| crystal | space group | system | functional | remark | result | lab value |
|---|---|---|---|---|---|---|
| Nb3Au | Pm-3n | on the lattice of Nb3Rh | GGA-PBE | - | D(E) averaged from about 0.2 eV below to about 0.2 eV above EF 1.369 states/eV per atom | - |
| S2W | - | freestanding sheet, biaxial in-plane strain ε = +1.5% | r²SCAN | - | minimum optical phonon frequency ω_min at the Γ point (imaginary modes negative) 288.6 cm^-1 | - |
| MgGeN2 | R3m | - | GGA-PBEsol | doubtful: the gap is so narrow that the bands may be inverted | CBM effective mass 0.10 m₀ | - |
| LaLuAl2O6 | R3 | +1% biaxial strain in the (0001) plane, other dimensions held | GGA-PBE | doubtful | directionally averaged hole effective mass (harmonic mean) 0.992 m₀ | - |
| Mg4Ir10CoNiB4 | P4/m | - | r²SCAN | - | net magnetization 0.21 μB per atom | - |
| Heusler Co2MnSi | Fm-3m | - | MACE-MPA-0 (machine-learned potential) | - | shear modulus (VRH average) 104.9 GPa; VRH-averaged elastic modulus E 266.6 GPa; second-order elastic constant C11 269.1 GPa; second-order elastic constant C12 156.8 GPa; second-order elastic constant C44 159.2 GPa; Poisson's ratio νH in the Hill approximation 0.271 | - |
| Fe3Mn2 | Fmmm | - | MEAM (force field) | - | compression modulus 159 GPa | Fe3Mn2 (alloy, Fm-3m): bulk modulus 123 GPa (293 K, ultrasonic pulse-echo overlap) |
| Ge5Sn3 | Pm | (001)-plane biaxial strain: +1% | PET-OMAD-S (machine-learned potential) | - | energy relative to the unstrained structure 1.644 meV per atom; half-trace of the in-plane stress tensor (compression negative) 0.948 GPa | - |
| Cr4FeMnS8 | F-43m | -3% axial strain along [110] at fixed cross-section | GGA-PBEsol | not the ground state | largest on-site spin moment 3.838 μB; energy relative to the unstrained structure 6.436 meV per atom; uniaxial stress (tension positive) -3.360 GPa | - |
| Mg4NSbCl2 | I-4m2 | - | PET-OMAD-S (machine-learned potential) | without LO-TO splitting | highest Γ-point phonon frequency 656 cm^-1 | - |
| BiKNbO6Sr | F-43m | - | AM05 | - | D(E) averaged from about 0.2 eV below to about 0.2 eV above EF 0.178 states/eV per atom | - |
| Cd2PbSeTe2 | Imm2 | - | r²SCAN | - | average volume per atom 36.8 Å³/atom | - |
| S5Se3Sn4 | Cm | - | GGA-PBEsol | - | formation energy -0.39 eV per atom | - |
| Cd2HgMg2Se5 | R3m | lattice fixed to that of Mg2Cd2HgS5 | GGA-PBEsol | - | nearest-neighbor distance averaged over all atoms 2.489 Å; average of the 4 shortest interatomic distances from the Se site 2.501 Å | - |
| O6PbSrTi2 | P4/mmm | at 20 GPa | WC | - | directionally averaged hole effective mass (harmonic mean) 0.456 m₀ | - |
| MgZnO2 | R3m | -1.2% biaxial strain in the (0001) plane | GGA-PBEsol | - | calculated energy band gap 1.63 eV | MgZnO2 (alloy, P63mc): band gap 4.5 eV (film) |
| Si8Ti3W3Zr2 | Pmm2 | +1.5% axial strain along [001] at fixed cross-section | GGA-PBE | - | nearest-neighbor distance averaged over all atoms 2.629 Å; minimum distance from Si to its nearest neighbors 2.598 Å; d_max from Si to its first coordination shell 3.135 Å | - |
| tetragonal BiOI | P4/nmm | - | PBE+D3(BJ) | - | shear modulus (VRH average) 21.77 GPa; VRH-averaged elastic modulus E 54.15 GPa; second-order elastic constant C11 102.5 GPa; second-order elastic constant C12 42.11 GPa; second-order elastic constant C13 16.93 GPa | - |
| Al2LaO6Y | R32 | - | GGA-PBE | - | minimum optical phonon frequency ω_min at the Γ point (imaginary modes negative) -83.78 cm^-1 | - |
| Sb2Se3 | Pnma | (100)-plane biaxial strain: -0.75% | HSE06@PBE | - | calculated Eg (direct) 1.219 eV | unstrained Sb2Se3 (orthorhombic, Pnma): smallest direct gap 1.17 eV (298 K) |
| Li2BeSiO4 | C2221 | -1% biaxial strain in the (001) plane | GGA-PBEsol | - | unit cell dimension a 6.791 Å; b-axis length 6.852 Å; lattice parameter c 6.167 Å; crystal density 2.662 g/cc; nearest-neighbor distance averaged over all atoms 1.707 Å; minimum distance from Si to its nearest neighbors 1.634 Å | unstrained Li2BeSiO4 (liberite, Pc): density 2.69 g/cm³ (from X-ray cell) |
| Al2GaGeSr2 | Pmm2 | (100)-plane biaxial strain: +1.5% | GGA-PBEsol | - | unit cell dimension a 4.320 Å; b-axis length 4.773 Å; lattice parameter c 7.621 Å; crystal density 3.926 g/cc; nearest-neighbor distance averaged over all atoms 2.823 Å; minimum distance from Al to its nearest neighbors 2.492 Å | - |
| Au2Ni3Sn2 | Cm | - | GGA-PBE | - | D(E) averaged from about 0.2 eV below to about 0.2 eV above EF 0.652 states/eV per atom | - |
| O6OsTc | P4/mmm | - | GGA-PBEsol | - | average volume per atom 12.9 Å³/atom | - |